Simulation summary

| formula | symmetry | system | lab value | method | remark | result |
|---|---|---|---|---|---|---|
| antiperovskite Sr₃NSb | Pm3̄m | (001) biaxial strain, ε = -3% | - | r²SCAN | - | energy relative to the unstrained structure 21.44 meV/atom; average of the two in-plane principal stresses (tension taken as positive) -4.298 GPa |
| orthorhombic Sc₂Co₂Al | Immm | - | - | MACE-MPA-0 (machine-learned potential) | - | ΔHf -0.48 eV atom⁻¹ |
| orthorhombic Ag₃Al | Cmmm | constrained to the Zn₃Al lattice | - | LDA (VWN) | - | DOS within ~0.2 eV of EF 0.273 states/eV per atom |
| cubic NaSrSb | F4̄3m | - | - | rMGGAC | - | electron effective mass 0.64 m₀ |
| tetragonal InAl₂Sb₃ | I4̄m2 | - | - | PET-OMAD-S (machine-learned potential) | - | bulk modulus B0 47 GPa |
| Ca2Rh3Ni2B4 | Fmmm | - | - | r²SCAN | - | total EPC strength λ 0.256; electronic mean free path ℓ at 300 K 10.06 nm |
| LaTiBiO6 | P312 | on the lattice of LaZrBiO6 | - | SCAN | - | computed minimum direct band gap 1.843 eV |
| orthorhombic ScAgGa | Imm2 | - | - | PET-OMat-S (machine-learned potential) | - | atomic volume 18.9 Å³/atom |
| monoclinic SrYScTe₄ | P2/m | (001) biaxial strain, ε = +0.8% | - | HSE | - | cell length a 7.510 angstrom; lattice parameter b 4.391 angstrom; lattice constant c 8.060 angstrom; crystal density 4.782 g/cm3; average nearest-neighbor distance ⟨dNN⟩ 3.032 angstrom; smallest first-neighbour distance of yttrium 3.027 angstrom |
| orthorhombic ZrMn₂Co₂Cu | Imm2 | - | - | r²SCAN | not the ground state; doubtful: it relaxed to a cell whose proportions differ from the given one's by over 8% | atomic volume 13.8 Å³/atom |
| hcp titanium | - | - | volume 17.64 Å³/atom (diffraction) | vdW-DF3-opt2 | - | atomic volume 16.9 Å³/atom |
| rhombohedral ordered ZnS₀.₄Se₀.₄Te₀.₂ | R3m | (101̄0) biaxial strain, ε = +1.5% | - | r²SCAN+D3(BJ) | - | atomic volume 22.6 Å³/atom |
| monoclinic Cu₂HgSnSSe₃ | Cm | - | - | HSE | - | ΔHf -0.40 eV atom⁻¹ |
| rhombohedral Sr₃Lu₄O₉ | R32 | - | - | r²SCAN+D3(BJ)-ATM | - | ΔHf -3.54 eV atom⁻¹ |
| orthorhombic ScSeF | Cmcm | - | - | r²SCAN | - | electron effective mass 2.02 m₀ |
| orthorhombic Al₄GeHfO₁₀ | Amm2 | under 5 GPa pressure | - | GGA-PBEsol | - | atomic volume 10.2 Å³/atom |